{"formula": "TaWO5", "sg": "#38", "xc": "PET-OMat-S (machine-learned potential)", "mean atomic volume [Å^3/atom]": 14.2}
{"formula": "Ni3Au3Sn2", "sg": "R-3m", "xc": "DFT-PBEsol", "mean atomic volume [Å^3/atom]": 15.8}
{"formula": "MnCoPdNi", "sg": "Pmmm", "case": "-1% biaxial strain in the (100) plane", "xc": "DFT-PBE", "mean atomic volume [Å^3/atom]": 12.6}
{"formula": "Rb2IBr", "sg": "#123", "xc": "PBE+D3", "mean atomic volume [Å^3/atom]": 41.4}
{"formula": "cubic cesium hexafluoroaluminate", "xc": "DFT-r2SCAN", "mean atomic volume [Å^3/atom]": 19.9, "measured": "volume = 20.26 Å³/atom (diffraction)"}
{"formula": "CoNiSi2", "sg": "#26", "case": "-1.5% equibiaxial strain in (010)", "xc": "PET-OMAD-S (machine-learned potential)", "mean atomic volume [Å^3/atom]": 11.4}
{"formula": "Mg3ZnO4", "sg": "P4/mmm", "xc": "DFT-PBE", "mean atomic volume [Å^3/atom]": 9.8}
{"formula": "SnGe", "sg": "#53", "case": "+1% equibiaxial strain in (001)", "xc": "rSCAN", "mean atomic volume [Å^3/atom]": 29.2}